Formula & Symmetry & System & Theory & Remark & Result & observed \\
\hline
Al$_{6}$As$_{5}$Sb & P3m1, #156 & - & GFN1-xTB (tight binding) & - & volume 22.3 Å³/atom & - \\
Mg3La3IrPd2 & P-62m & - & DFT-PBEsol & - & density of states within about 0.2 eV of the Fermi level 0.687 states/eV per atom & - \\
Pt7Ni5 & Pmm2 & +2% biaxial strain in the (010) plane & PET-OMat-S (machine-learned potential) & - & energy relative to the unstrained cell 10.83 meV/atom; mean in-plane stress, positive in tension 6.306 GPa & - \\
NaSrSbCl$_{6}$ & P312, #149 & - & DFT-HSE06 & - & theoretical band gap 4.24 eV & - \\
Ba2YAgO4 & P4/mmm & at 5 GPa & DFT-HSE06 & - & theoretical smallest direct gap 3.298 eV & - \\
ZnInAsS & R3m, #160 & using the CdInAsS cell parameters & PET-MAD-S 1.6 (machine-learned potential) & - & bulk modulus 37 GPa & - \\
Hf$_{5}$Fe$_{4}$Ge & P4/mmm, #123 & - & DFT-r2SCAN & doubtful: the cells may be in different spin or electronic states, so their differences needn't come from the stated change & energy of formation -0.13 eV/atom & - \\
Ta$_{2}$Co$_{2}$GeSi & Pmc2$_{1}$, #26 & - & MACE-MPA-0 (machine-learned potential) & - & shear modulus (Hill average) 113.7 GPa; Young's modulus (Hill average) 297.1 GPa; Poisson's ratio (Hill average) 0.306; longitudinal speed of sound in a polycrystal 5.889 km/s; transverse speed of sound in a polycrystal 3.110 km/s; elastic Debye temperature 433.0 K & - \\
C6H6IP & P21/m & -0.8% uniaxial strain along [010] & r²SCAN+D3(BJ) & - & volume 13.3 Å³/atom & - \\
Pt$_{4}$Cd$_{3}$Al & I4/mmm, #139 & - & DFT-HSE06 & doubtful & Poisson's ratio (Hill average) 0.341; longitudinal speed of sound in a polycrystal 4.074 km/s & - \\
RbHg$_{2}$AlTe$_{4}$ & I222, #23 & - & PET-OMAD-S+D3(BJ) (machine-learned potential) & doubtful: it relaxed to a cell whose proportions differ from the given one's by over 8% & lowest optical phonon at the zone centre (negative if imaginary) 14.53 cm⁻¹ & - \\
rutile VO$_{2}$ & - & - & BEEF-vdW & - & volume 10.1 Å³/atom & volume = 9.77 Å³/atom (diffraction) \\